DFT results

[r2SCAN] Y2ScInN4 (P4mm), +2% biaxial strain in the (001) plane: unit cell dimension a = 3.446 Å, cell length c = 9.312 Å, theoretical density = 5.911 g/cm3, mean nearest-neighbor separation = 2.259 Å, shortest Sc nearest-neighbour distance = 2.174 Å, maximum first-shell Sc–neighbour separation r_max = 2.437 Å
[PBEsol] TaRh (P2_1/m, #11): unit cell dimension a = 2.809 Å, b = 4.565 Å, cell length c = 4.866 Å, theoretical density = 15.18 g/cm3, mean nearest-neighbor separation = 2.616 Å, average distance between Ta and its 12 nearest neighbours = 2.826 Å
[r2SCAN] Si2CGe (P-4m2, #115), pressure: 2.5 GPa: unit cell dimension a = 3.428 Å, cell length c = 5.030 Å, theoretical density = 3.955 g/cm3, mean nearest-neighbor separation = 2.060 Å, shortest Si nearest-neighbour distance = 1.984 Å, maximum first-shell Si–neighbour separation r_max = 1.984 Å
[r2SCAN] CaAu5 (F-43m, #216): unit cell dimension a = 7.795 Å, theoretical density = 14.38 g/cm3, mean nearest-neighbor separation = 2.910 Å, average distance between Au and its 6 nearest neighbours = 2.851 Å; vs experiment: a = 7.747 Å (powder)
[r2SCAN] Li2RaGeSe4 (I-42m, #121): unit cell dimension a = 7.063 Å, cell length c = 8.636 Å, theoretical density = 4.844 g/cm3, mean nearest-neighbor separation = 2.568 Å
[r2SCAN] ZrAuCu4 (F-43m, #216): unit cell dimension a = 6.920 Å, theoretical density = 10.87 g/cm3, mean nearest-neighbor separation = 2.582 Å, shortest Cu nearest-neighbour distance = 2.439 Å, maximum first-shell Cu–neighbour separation r_max = 2.454 Å
[r2SCAN] HfNb2N (P4/nmm, #129), under biaxial strain of +3% in the (001) plane: unit cell dimension a = 3.374 Å, cell length c = 10.93 Å, theoretical density = 10.10 g/cm3, mean nearest-neighbor separation = 2.304 Å, maximum first-shell N–neighbour separation r_max = 2.388 Å, out-of-plane strain normal to (001) = -2.799 %
[HSE06] In2Si2O7 (C2/m), +2% uniaxial strain along [001]: unit cell dimension a = 6.604 Å, b = 8.572 Å, cell length c = 4.810 Å, theoretical density = 4.982 g/cm3, mean nearest-neighbor separation = 1.716 Å, shortest O nearest-neighbour distance = 1.612 Å; vs experiment: In2Si2O7 (C2/m): a = 6.626, b = 8.604, c = 4.707 Å (single crystal, 300 K, single-crystal X-ray diffraction, on the paper's own axes); unstrained In2Si2O7 (C2/m): density 5112 kg/m³
[r2SCAN] cubic NiP2: unit cell dimension a = 5.435 Å, theoretical density = 4.991 g/cm3, mean nearest-neighbor separation = 2.206 Å, minimum nearest-neighbour distance for Ni = 2.271 Å; vs experiment: a = 5.471 Å (pyrite, single crystal), density 4.7 g/cm³ (pyrite)
[r2SCAN] NaAgF6 (R-3, #148) (remark: doubtful): unit cell dimension a = 5.125 Å, cell length c = 14.63 Å
[r2SCAN] MgCd5Te6 (P3m1, #156): unit cell dimension a = 4.624 Å, cell length c = 22.71 Å, theoretical density = 5.339 g/cm3, mean nearest-neighbor separation = 2.830 Å
[r2SCAN+D3(BJ)] InAlSe3 (C2/m), at 1.5 GPa: unit cell dimension a = 13.03 Å, b = 3.833 Å, cell length c = 10.17 Å, theoretical density = 4.969 g/cm3, mean nearest-neighbor separation = 2.432 Å, shortest Se nearest-neighbour distance = 2.328 Å
[r2SCAN] Mg5ZnO6 (P-3m1, #164): unit cell dimension a = 2.982 Å, cell length c = 14.59 Å, theoretical density = 4.180 g/cm3, mean nearest-neighbor separation = 2.103 Å
[r2SCAN] Hf2NbC3 (C2/m, #12): unit cell dimension a = 5.612 Å, b = 3.239 Å, cell length c = 7.945 Å, theoretical density = 11.17 g/cm3, mean nearest-neighbor separation = 2.283 Å, average distance between Nb and its 6 nearest neighbours = 2.265 Å
[r2SCAN] TiSiC2 (R3m), +1% biaxial strain in the (0001) plane: unit cell dimension a = 3.216 Å, cell length c = 31.81 Å, theoretical density = 3.497 g/cm3, mean nearest-neighbor separation = 1.941 Å, shortest Si nearest-neighbour distance = 1.883 Å, maximum first-shell Si–neighbour separation r_max = 1.953 Å
[r2SCAN] TaWGeSi3 (P4mm, #99): unit cell dimension a = 3.267 Å, cell length c = 8.065 Å, theoretical density = 10.07 g/cm3, mean nearest-neighbor separation = 2.639 Å, shortest Ta nearest-neighbour distance = 2.663 Å, maximum first-shell Ta–neighbour separation r_max = 2.734 Å
[HSE06] 27R-SiC, -1.5% uniaxial deformation along [1-100]: unit cell dimension a = 3.041 Å, cell length c = 67.95 Å, theoretical density = 3.272 g/cm3, mean nearest-neighbor separation = 1.867 Å, shortest Si nearest-neighbour distance = 1.866 Å, maximum first-shell Si–neighbour separation r_max = 1.889 Å; vs experiment: unstrained SiC (27R, R3m): a = 3.073, c = 67.86 Å, density 3.21 g/cm³
[HSE06] MgZn4Se3Te2 (R3m, #160): unit cell dimension a = 4.187 Å, cell length c = 51.83 Å, theoretical density = 4.925 g/cm3, mean nearest-neighbor separation = 2.529 Å, shortest Te nearest-neighbour distance = 2.616 Å, maximum first-shell Te–neighbour separation r_max = 2.789 Å
[r2SCAN] ordered In0.25Al0.75P (Amm2, #38): unit cell dimension a = 3.943 Å, b = 7.889 Å, cell length c = 11.15 Å, theoretical density = 3.061 g/cm3, mean nearest-neighbor separation = 2.386 Å
[r2SCAN] MgSe (R3m, #160), +2% uniaxial deformation along [1-100]: unit cell dimension a = 4.271 Å, cell length c = 30.59 Å, theoretical density = 3.240 g/cm3, mean nearest-neighbor separation = 2.578 Å, shortest Se nearest-neighbour distance = 2.577 Å, maximum first-shell Se–neighbour separation r_max = 2.591 Å; vs experiment: unstrained MgSe (rock salt, Fm-3m): density 4.21 g/cm³
[r2SCAN] Ga2AlP3 (I-4m2, #119): unit cell dimension a = 3.861 Å, cell length c = 16.36 Å, theoretical density = 3.533 g/cm3, mean nearest-neighbor separation = 2.362 Å, shortest P nearest-neighbour distance = 2.361 Å, maximum first-shell P–neighbour separation r_max = 2.365 Å
[r2SCAN] Ga5N2P3 (R3m, #160): unit cell dimension a = 3.600 Å, cell length c = 44.19 Å, theoretical density = 4.718 g/cm3, mean nearest-neighbor separation = 2.128 Å
[r2SCAN] layered hexagonal MgMoN2, +1% uniaxial deformation along [0001]: unit cell dimension a = 2.906 Å, cell length c = 10.63 Å, theoretical density = 6.333 g/cm3, mean nearest-neighbor separation = 2.131 Å, shortest N nearest-neighbour distance = 2.120 Å, maximum first-shell N–neighbour separation r_max = 2.161 Å; vs experiment: unstrained MgMoN2 (P63/mmc): a = 2.911, c = 10.55 Å (298 K, diffraction)
[r2SCAN] Ba2InO3Br (P4/nmm, #129), under biaxial strain of +2% in the (001) plane: unit cell dimension a = 4.346 Å, cell length c = 15.29 Å, theoretical density = 5.950 g/cm3, mean nearest-neighbor separation = 2.440 Å, shortest In nearest-neighbour distance = 2.075 Å, maximum first-shell In–neighbour separation r_max = 2.197 Å
[r2SCAN] SnGe5S2Te4 (Cm), -1% uniaxial strain along [100]: unit cell dimension a = 18.73 Å, b = 4.104 Å, cell length c = 8.714 Å, theoretical density = 5.500 g/cm3, mean nearest-neighbor separation = 2.692 Å, shortest Te nearest-neighbour distance = 2.767 Å
[r2SCAN] PdNiIn3 (P3m1, #156): unit cell dimension a = 4.462 Å, cell length c = 5.452 Å, theoretical density = 9.000 g/cm3, mean nearest-neighbor separation = 2.694 Å
[HSE06] Al4N3P (Pm, #6): unit cell dimension a = 5.286 Å, b = 3.274 Å, cell length c = 5.749 Å, theoretical density = 3.020 g/cm3, mean nearest-neighbor separation = 1.943 Å, lattice angle β of the conventional cell = 90.56 deg
[HSE06] Mg2HfZrN4 (P2/m): unit cell dimension a = 5.435 Å, b = 3.193 Å, cell length c = 5.530 Å, theoretical density = 6.886 g/cm3, mean nearest-neighbor separation = 2.221 Å, lattice angle β of the conventional cell = 109.8 deg
[PBEsol] ordered Cd0.5Hg0.5S (P3m1, #156), under biaxial strain of +1.2% in the (0001) plane: unit cell dimension a = 4.200 Å, cell length c = 6.675 Å, theoretical density = 6.142 g/cm3, mean nearest-neighbor separation = 2.546 Å, shortest S nearest-neighbour distance = 2.541 Å, maximum first-shell S–neighbour separation r_max = 2.564 Å
[r2SCAN] PbSn5Se6 (C2/m): unit cell dimension a = 7.402 Å, b = 12.81 Å, cell length c = 7.401 Å, theoretical density = 6.397 g/cm3, mean nearest-neighbor separation = 2.991 Å, lattice angle β of the conventional cell = 109.5 deg
[r2SCAN] YRhH6 (R-3m, #166): unit cell dimension a = 4.425 Å, cell length c = 11.63 Å, theoretical density = 4.998 g/cm3, mean nearest-neighbor separation = 1.730 Å
[HSE06] wurtz-stannite MnCu2SiS4: unit cell dimension a = 7.552 Å, b = 6.454 Å, cell length c = 6.199 Å, theoretical density = 3.719 g/cm3, mean nearest-neighbor separation = 2.218 Å; vs experiment: a = 7.526, b = 6.424, c = 6.182 Å (2 K, neutron powder diffraction, on the paper's own axes), density 3.7431 g/cm³ (orthorhombic, calculated from X-ray cell)